Computed values

Within SCAN, orthorhombic Ga₃AlPAs₃ in Pmm2 (+3% [100] uniaxial strain, lateral dimensions fixed) is found to have an E_strain of 9.102 meV per atom and a uniaxial stress σ (positive in tension) of 4.252 GPa.
triclinic MgCoCl₃I in P1 was studied in DFT (LDA), where its highest spin magnetic moment among all atomic sites equals 2.426 μB.
Within DFT-PBEsol, monoclinic Ag₈InSn₂ in C2/m is found to have a compression modulus of 96 GPa.
Within LAK, Mo4TiSe8Te2 in P3m1 (on the lattice of Hf4TiSe8Te2) is found to have a theoretical band-gap energy of 0.00 eV.
Within hybrid DFT (HSE06), monoclinic YAgTeSe in P2/m is found to have a theoretical minimum vertical band gap of 1.432 eV.
Within hybrid DFT (HSE06), NbPtAg3Pd in Pm (Pm order) is found to have a theoretical band-gap energy of 0.00 eV.
Within DFT (r2SCAN), CaIrO3 in P6322 (+1.5% biaxial strain in the (0001) plane) is found to have a theoretical band-gap energy of 0.00 eV. As measured, unstrained CaIrO3 (post-perovskite, Cmcm) has a band gap of 0.34 eV (resistivity).
tetragonal TaZnGa₂ in P4/mmm was studied in MACE-MPA-0 (machine-learned potential), where its Voigt–Reuss–Hill shear modulus equals 55.23 GPa, its VRH Young's modulus equals 147.3 GPa, its elastic tensor component C11 equals 206.5 GPa, its elastic tensor component C12 equals 110.9 GPa, its elastic tensor component C13 equals 120.9 GPa and its elastic tensor component C33 equals 208.2 GPa.
Within DFT (r2SCAN), tetragonal CaCuAsF in P4/nmm is found to have a volume of 16.3 Å^3/atom.
rhombohedral GeSb₆S₁₀ in R-3m ((0001) plane strained biaxially by +3%) was studied in OFR2, where its theoretical minimum vertical band gap equals 0.355 eV.
antiperovskite Mn4N in Pm-3m was studied in LDA+SOC, where its D(E) averaged from about 0.2 eV below to about 0.2 eV above E_F equals 1.714 states/eV per atom, its highest spin magnetic moment among all atomic sites equals 3.430 μB and its maximum absolute m_orb over all atomic sites equals 0.010 μB. Measurements on Mn4N (Pm-3m) find an ordered moment of 3.85 μB (perovskite type, for Mn, Mn(e) site, antiparallel to Mn(f)).
hexagonal TiAu₂ in P6/mmm was studied in MACE-MPA-0 (machine-learned potential), where its elastic tensor component C44 equals 18.05 GPa, its VRH Poisson's ratio equals 0.384, its longitudinal sound velocity v_l (polycrystalline) equals 3.689 km s⁻¹, its isotropic aggregate V_S equals 1.604 km s⁻¹ and its Debye temperature (elastic) equals 208.6 K.